DFT results

Crystal & Space group & System & Method & Remark & Result & expt. \\
\hline
Ga$_{2}$CrMn(110) surface & Fm$\bar{3}$m & 6.2 Å film & LDA & - & work function φ 4.9 eV & - \\
NbN & - & (10-10) film, about 8 Å thick, with In for the outermost Nb & PBE & - & calculated band gap 0.0 eV & - \\
CuPt-ordered In$_{0.5}$Ga$_{0.5}$As & R3m & - & PBEsol & - & unit-cell edge length a 4.161 Å; length of lattice vector c 20.43 Å & - \\
PtPd$_{3}$Se$_{4}$S$_{4}$ & P$\bar{1}$ & - & PBEsol & - & average nearest-neighbor distance around Pt (CN = 4) 2.371 Å & - \\
diamond cubic Si & Fd$\bar{3}$m & - & PBE & - & Voigt–Reuss–Hill shear modulus 62.69 GPa; E$_{VRH}$ 152.3 GPa; elastic stiffness c11 153.2 GPa; elastic stiffness c12 56.86 GPa; elastic stiffness c44 74.77 GPa; isotropic Poisson ratio (VRH) 0.215 & shear modulus 66.6 GPa (isotropic aggregate from single-crystal elastic data), Young's modulus 161 GPa (polycrystal, approximate value), C11 165.7 GPa (single crystal, 298 K, adiabatic), C12 65.23 GPa (single crystal, 298 K), C44 79.56 GPa (cubic, single crystal), Poisson's ratio 0.28 (diamond cubic, 300 K, (100) orientation) \\
B1 CeS & - & - & PBE & - & volume per atom 23 Å^3/atom & volume 24.11 Å³/atom (diffraction) \\
ordered W$_{0.6}$Mo$_{0.4}$ & I4/mmm & - & PET-OMat-S (machine-learned potential) & - & volume per atom 16 Å^3/atom & - \\
RhAsI & P3m1 & 2D slab, 2 layers & PBE+D3(BJ) & - & cleavage energy 0.8 J m-2 & - \\
TiMoCN & P3m1 & Si substituting for C (site 2 of 2), 1 in 8 & PBEsol & - & ΔE$_{sub}$ 2.1 eV & - \\
Ba2N & R-3m & - & PET-OMat-S (machine-learned potential) & - & volume per atom 36 Å^3/atom & volume 35.03 Å³/atom (293 K, diffraction) \\
AlInCdO$_{4}$ & R3m & Ga substituting for Al (GaAl), 1 in 4 & PBE & - & ΔE$_{sub}$ 2.7 eV & - \\
HfTaSe2Te2 & Pm & S substituting for Se (next to 2 Hf and 1 Ta), 1 in 8 & MACE-MPA-0 (machine-learned potential) & doubtful: it includes the strain energy of another functional's geometry & ΔE$_{sub}$ -0.4 eV & - \\
ordered Sn$_{0.2}$Si$_{0.8}$C & R3m & In substituting for Si (InSi) (site 3 of 4), 1 in 16 & PBEsol & - & unit-cell edge length a 3.192 Å; length of lattice vector c 39.59 Å; doped-site bond distance d$_{avg}$, averaged over the 4 nearest neighbours 2.131 Å; relative variation of the volume per atom 2.262 % & - \\
Pd2GeSi & Pmn21 & - & MACE-MPA-0 (machine-learned potential) & without LO-TO splitting & ω$_{max}$(Γ) 308 cm⁻¹ & - \\
argutite (GeO$_{2}$) & - & (001) surface, 7.2 Å film & rSCAN & - & VBM depth below vacuum 7.5 eV & - \\
BiSbSeTe$_{2}$ & C2/m & 2D slab, 2 layers & PBE+D3(BJ) & - & cleavage energy 0.4 J m-2 & - \\